DFT results

At the revPBE+D3 level, LiIO3 (P63) (remark: of the electrons alone, at long wavelengths) shows a refractive index of 1.99 and a birefringence of 0.134. In the lab, it shows a refractive index of 1.883 (hexagonal, at 633 nm) and a size of the birefringence of 0.1406 (α, single crystal, at 1060 nm). According to PBE, BiTeI (P3m1) (remark: of the electrons alone, at long wavelengths) has a refractive index of 3.06 and a birefringence of 1.09. According to RPBE, tetragonal scheelite VBiO4 (remark: of the electrons alone, at long wavelengths) has a refractive index of 2.61 and a birefringence of 0.217. When VBiO4 (phase not stated) is measured, the refractive index is 2.45 (at 670 nm, mean index). At the r2SCANh level, chrysoberyl (Al2BeO4) (remark: of the electrons alone, at long wavelengths) shows a refractive index of 1.71 and a birefringence of 0.00503. In experiments on Al2BeO4 (Pnma), the refractive index is 1.748 (chrysoberyl, natural mineral) and the size of the birefringence is 0.009 (chrysoberyl, single crystal, approximate). At the HSE06+D3 level, Bi2O2Se (I4/mmm) (remark: of the electrons alone, at long wavelengths) shows a refractive index of 3.23 and a birefringence of 0.401. According to PBE+D3, bismuthinite (Bi2S3) (remark: of the electrons alone, at long wavelengths) has a refractive index of 3.86 and a birefringence of 0.397. According to revPBE+D3, spinel Cr2CoO4 (remark: D3 may have made this false; of the electrons alone, at long wavelengths) has a refractive index of 3.22 and a birefringence of 0.000. According to BLYP, CaSi2B2O8 (Pnma) (remark: of the electrons alone, at long wavelengths) has a refractive index of 1.66 and a birefringence of 0.00566. In the lab, CaSi2B2O8 (Pnma) shows a refractive index of 1.633 (danburite, at 589 nm) and a size of the birefringence of 0.006 (danburite, single crystal, at 589 nm, approximate, yellow natural gem). According to B3LYP, alpha-TaBiO4 (remark: of the electrons alone, at long wavelengths) has a refractive index of 2.21 and a birefringence of 0.0440. At the r2SCAN+D3 level, barium zinc fluoride (BaZnF4) (Cmc21) (remark: of the electrons alone, at long wavelengths) shows a refractive index of 1.56 and a birefringence of 0.0309. Experiment gives it a refractive index of 1.498 (single crystal, least principal value, along b axis (A21am setting)). According to PBEsol, NaCl-type BaS (remark: of the electrons alone, at long wavelengths) has a refractive index of 2.23 and a birefringence of 0.000. As measured, it has a refractive index of 2.155 (at 589 nm). According to r2SCAN, chalcopyrite CdSnP2 (I-42d) (on the r2SCAN+D4 structure) (remark: of the electrons alone, at long wavelengths) has a refractive index of 3.26 and a birefringence of 0.0452. As measured, CdSnP2 (I-42d) has a refractive index of 3.1 (chalcopyrite, at 1600 nm). According to r2SCANh, chalcopyrite CdSiAs2 (remark: of the electrons alone, at long wavelengths) has a refractive index of 3.24 and a birefringence of 0.0199. At the RPBE level, Ruddlesden-Popper TiSr2O4 (I4/mmm) (remark: of the electrons alone, at long wavelengths) shows a refractive index of 2.22 and a birefringence of 0.0727. At the PBE0 level, barium yttrium tantalum oxide (Ba2YTaO6) (Fm-3m) (remark: of the electrons alone, at long wavelengths) shows a refractive index of 2.01 and a birefringence of 0.000. According to B3LYP, rutile MgF2 (P42/mnm) (remark: of the electrons alone, at long wavelengths) has a refractive index of 1.38 and a birefringence of 0.0126. In the lab, it shows a refractive index of 1.378 (at 1000 nm, Kodak Irtran 1) and a size of the birefringence of 0.012 (single crystal, at 589.3 nm).